{"compound": "ordered Sb2S1.5Se0.5Te", "space_group": "No. 160", "method": "r2SCAN+rVV10", "atomic volume [Å³ per atom]": 27.4}
{"compound": "HfPtO4", "space_group": "I41md", "method": "r2SCAN", "atomic volume [Å³ per atom]": 11.8}
{"compound": "Sc2C3N6", "space_group": "C2/m", "method": "r2SCAN", "atomic volume [Å³ per atom]": 11.0}
{"compound": "Fr2PBr5", "space_group": "No. 107", "method": "PET-MAD-S 1.6 (machine-learned potential)", "atomic volume [Å³ per atom]": 38.9}
{"compound": "SrRu2O6", "space_group": "No. 162", "method": "PBEsol", "atomic volume [Å³ per atom]": 13.4}
{"compound": "SrMn2Bi2", "space_group": "No. 164", "method": "SevenNet-0 (machine-learned potential)", "remark": "not the ground state", "atomic volume [Å³ per atom]": 30.5}
{"compound": "TiAl", "space_group": "No. 187", "method": "LAK", "atomic volume [Å³ per atom]": 17.0}
{"compound": "In2Ga3BAs6", "space_group": "No. 25", "method": "PET-MAD-S 1.6 (machine-learned potential)", "atomic volume [Å³ per atom]": 22.8}
{"compound": "ZnAl2HfN4", "space_group": "No. 121", "method": "vdW-DF2", "atomic volume [Å³ per atom]": 12.8}
{"compound": "Li2SiO3", "space_group": "No. 9", "method": "PBEsol", "atomic volume [Å³ per atom]": 9.8, "experimental value": "Li2SiO3 (Cmc21): volume = 9.83 Å³/atom (298 K, diffraction)"}
{"compound": "MgNbAl4", "space_group": "No. 216", "method": "r2SCAN", "atomic volume [Å³ per atom]": 16.6}
{"compound": "Sn2TiSe4Te2", "space_group": "No. 12", "method": "rVV10", "atomic volume [Å³ per atom]": 28.8}
{"compound": "YMo5", "space_group": "P4/mmm", "method": "HSE06", "atomic volume [Å³ per atom]": 17.2}
{"compound": "PdPtH6", "space_group": "No. 148", "system": "-0.8% (10-10) biaxial strain", "method": "PBEsol", "atomic volume [Å³ per atom]": 8.0}
{"compound": "ordered Mg0.5Zn0.5SnO3", "space_group": "No. 146", "method": "HSE06", "atomic volume [Å³ per atom]": 11.3}
{"compound": "Cs2CdSnBr6", "space_group": "Fm-3m", "method": "WC", "atomic volume [Å³ per atom]": 36.1}
{"compound": "In2AlP2As", "space_group": "No. 119", "method": "GFN1-xTB (tight binding)", "atomic volume [Å³ per atom]": 24.8}
{"compound": "TiVNb6", "space_group": "No. 123", "method": "PET-MAD-S 1.6 (machine-learned potential)", "atomic volume [Å³ per atom]": 17.5}
{"compound": "ordered Mg0.5Cd0.5S0.25Te0.75", "space_group": "No. 8", "method": "WC", "atomic volume [Å³ per atom]": 30.9}
{"compound": "zinc-blende Si0.5Ge0.5", "system": "+1% (110) biaxial strain", "method": "AM05", "atomic volume [Å³ per atom]": 22.1}
{"compound": "TaNbCS2", "space_group": "No. 12", "method": "r2SCAN+D3(BJ)", "atomic volume [Å³ per atom]": 15.8}
{"compound": "Zn2SSe", "space_group": "R3m", "system": "+2% biaxial strain in the (0001) plane", "method": "Stillinger-Weber (force field)", "atomic volume [Å³ per atom]": 21.9}
{"compound": "La2AgGa3", "space_group": "No. 8", "method": "r2SCAN", "atomic volume [Å³ per atom]": 23.3}
{"compound": "MgPtIn", "space_group": "No. 216", "method": "PBEsol", "atomic volume [Å³ per atom]": 20.8}
{"compound": "KLuO2", "space_group": "No. 194", "method": "HSE06", "atomic volume [Å³ per atom]": 15.4}
{"compound": "CO2", "space_group": "No. 62", "system": "pressurized to 2 GPa", "method": "PET-OMAD-S+D3(BJ) (machine-learned potential)", "atomic volume [Å³ per atom]": 12.4, "experimental value": "CO2 (Pa-3) at ambient pressure: volume = 14.82 Å³/atom (150 K, diffraction)"}
{"compound": "RuCu3", "space_group": "No. 139", "method": "LDA", "atomic volume [Å³ per atom]": 11.7}
{"compound": "CaMgVI6", "space_group": "P312", "system": "+2% biaxial strain in the (0001) plane", "method": "r2SCAN+D3(BJ)", "atomic volume [Å³ per atom]": 36.8}
{"compound": "SrAs2Se4", "space_group": "No. 1", "method": "PBEsol", "atomic volume [Å³ per atom]": 28.0}
{"compound": "RuO2", "space_group": "No. 136", "system": "+3% (110) biaxial strain", "method": "LDA", "atomic volume [Å³ per atom]": 10.5, "experimental value": "unstrained RuO2 (P42/mnm): volume = 10.45 Å³/atom (diffraction)"}
{"compound": "SnGeTiO6", "space_group": "No. 149", "method": "PBEsol", "atomic volume [Å³ per atom]": 10.5}
{"compound": "LuZr4", "space_group": "No. 87", "method": "TM", "atomic volume [Å³ per atom]": 23.6}